Simulation summary

ordered Al<sub>1.75</sub>In<sub>0.25</sub>NP [Cm, no. 8] (+1% biaxial strain in the (010) plane) was studied in DFT-LDA, where its theoretical band gap equals 0.22 eV.
tetragonal PbTiO<sub>3</sub> (-0.8% uniaxial strain along [110]) was studied in optB88-vdW, where its theoretical smallest direct gap equals 2.333 eV.
TaNbC2 [Fd-3m] was studied in PET-MAD-S 1.6 (machine-learned potential), where its shear modulus (Hill average) equals 129.9 GPa, its Young's modulus (Hill average) equals 327.9 GPa, its highest zone-centre vibration of the computed cell equals 614.0 cm⁻¹, its energy relative to the R-3m order equals 0.012 meV/atom, its Poisson's ratio (Hill average) equals 0.263 and its longitudinal speed of sound in a polycrystal equals 6.048 km/s.
Within DFT (PBE), NaAu<sub>7</sub>O<sub>4</sub> [C2/m, no. 12] is found to have a mean electron effective mass of 1.84 m_e.
ordered NaTa<sub>0.5</sub>Nb<sub>0.5</sub>O<sub>3</sub> [R3, no. 146] (+1.5% biaxial strain in the (0001) plane) was studied in PBE0@PBE, where its theoretical smallest direct gap equals 6.872 eV.
Within HSE06@PBE, ordered Sn<sub>0.5</sub>Si<sub>0.5</sub>O<sub>2</sub> [Ima2, no. 46] is found to have a theoretical band gap of 4.36 eV.
Within PBE+D3, BiSbSe<sub>2</sub>Te [R3m, no. 160] (+1.2% biaxial strain in the (0001) plane) is found to have a theoretical band gap of 0.31 eV. Experiment gives unstrained BiSbSe2Te (tetradymite solid solution, R-3m) a band gap of 0.3 eV (77 K, scanning tunneling spectroscopy).
CaS<sub>2</sub> [I4/mmm, no. 139] was studied in DFT (PBE), where its lowest optical phonon at the zone centre (negative if imaginary) equals 73.24 cm⁻¹.
Within WC, hexagonal Gd<sub>2</sub>O<sub>3</sub> (-1% biaxial strain in the (0001) plane) is found to have a net magnetic moment of 2.80 μB/atom.
In<sub>3</sub>Ga<sub>4</sub>N<sub>2</sub>As<sub>5</sub> [R3m, no. 160] was studied in PET-OMAD-S (machine-learned potential), where its bulk modulus equals 71 GPa.
ordered Sn<sub>0.125</sub>Ge<sub>0.75</sub>Si<sub>0.125</sub> [Cm, no. 8] (+3% biaxial strain in the (001) plane) was studied in DFT (PBEsol), where its lattice constant a equals 15.55 Å, its lattice constant b equals 4.184 Å, its lattice constant c equals 6.985 Å, its density equals 4.871 g/cm³, its mean distance to the nearest neighbour equals 2.483 Å and its shortest distance from Sn to its first shell of neighbours equals 2.569 Å.
Within PET-MAD-S 1.6 (machine-learned potential), pyrite-type PtP2 [Pa-3] is found to have a formation energy of -0.79 eV/atom.
Within GFN1-xTB (tight binding), TiS<sub>2</sub> [I-42d, no. 122] (at 1 GPa) (remark: doubtful: it relaxed to a cell whose proportions differ from the given one's by over 8%) is found to have a volume of 20.9 Å³/atom. Experimentally, TiS2 (C2/m) at ambient pressure has a volume of 39.12 Å³/atom (diffraction).
Within PBEsol+D3(BJ), AuCu2AsSe3S [Cm] is found to have a density of states within about 0.2 eV of the Fermi level of 0.536 states/eV per atom.
Within PET-MAD-S 1.6 (machine-learned potential), Ag<sub>2</sub>NiGe [P3m1, no. 156] (at 5 GPa) is found to have a volume of 14.9 Å³/atom.
ordered CdSe<sub>0.5</sub>S<sub>0.5</sub> [Pmn2<sub>1</sub>, no. 31] (+1.5% biaxial strain in the (001) plane) was studied in DFT (PBE), where its mean electron effective mass equals 0.08 m_e.
SbNbC<sub>2</sub> [P6<sub>3</sub>mc, no. 186] was studied in DFT (PBE), where its volume equals 20.0 Å³/atom.
Tl<sub>2</sub>Te<sub>5</sub> [I4/m, no. 87] was studied in DFT (PBE), where its bulk modulus equals 10 GPa.
Pb<sub>3</sub>CdSn<sub>2</sub>Se<sub>6</sub> [Cmmm, no. 65] was studied in SevenNet-0 (machine-learned potential), where its lowest optical phonon at the zone centre (negative if imaginary) equals -64.25 cm⁻¹.
SrIn<sub>2</sub>S<sub>4</sub> [Cccm, no. 66] was studied in HSE06@PBE, where its theoretical band gap equals 3.08 eV.
In<sub>6</sub>As<sub>3</sub>SbP<sub>2</sub> [P31m, no. 157] was studied in DFT (PBEsol), where its lattice constant a equals 7.436 Å, its lattice constant c equals 7.054 Å, its density equals 5.395 g/cm³, its mean distance to the nearest neighbour equals 2.602 Å, its shortest distance from As to its first shell of neighbours equals 2.636 Å and its longest distance from As to its first shell of neighbours equals 2.642 Å.
Within DFT (PBE), Cr6Co6B [Fd-3m] is found to have a largest spin moment on one atom of 0.000 μB.
Within PET-MAD-S 1.6 (machine-learned potential), SrBi<sub>3</sub> [Pm-3m, no. 221] is found to have a bulk modulus of 46 GPa.
Within DFT-LDA, V<sub>2</sub>S<sub>5</sub> [P2/m, no. 10] (at 1.5 GPa) is found to have a theoretical band gap of 0.00 eV.